Calculated properties

Compound & Space group & measured & Method & V/N [Å3/atom] \\
\hline
CdNa₂Ge₂Se₆ & Cc, #9 & volume = 27.11 Å³/atom (296 K, diffraction) & r2SCAN meta-GGA & 28.0 \\
Bi₂Rb & Fd3̄m, #227 & - & LAK & 39.7 \\
fcc Ir & - & volume = 14.15 Å³/atom (diffraction) & revTPSS & 14.0 \\
spinel Fe₂ZnO₄ & Fd3̄m, #227 & volume = 10.74 Å³/atom (diffraction) & r2SCAN meta-GGA & 10.7 \\
B1 YbTe & - & volume = 32.31 Å³/atom (diffraction) & DFT (PBEsol) & 29.2 \\
Na2Ti6O13 & C2/m & volume = 12.20 Å³/atom (diffraction) & HSE06 hybrid DFT & 12.1 \\
rock-salt NbC & Fm-3m & volume = 11.16 Å³/atom (diffraction) & r²SCAN-L & 11.3 \\
Ni₂Ti₄O & Fd3̄m, #227 & volume = 12.98 Å³/atom (diffraction) & revPBE+D3 & 12.3 \\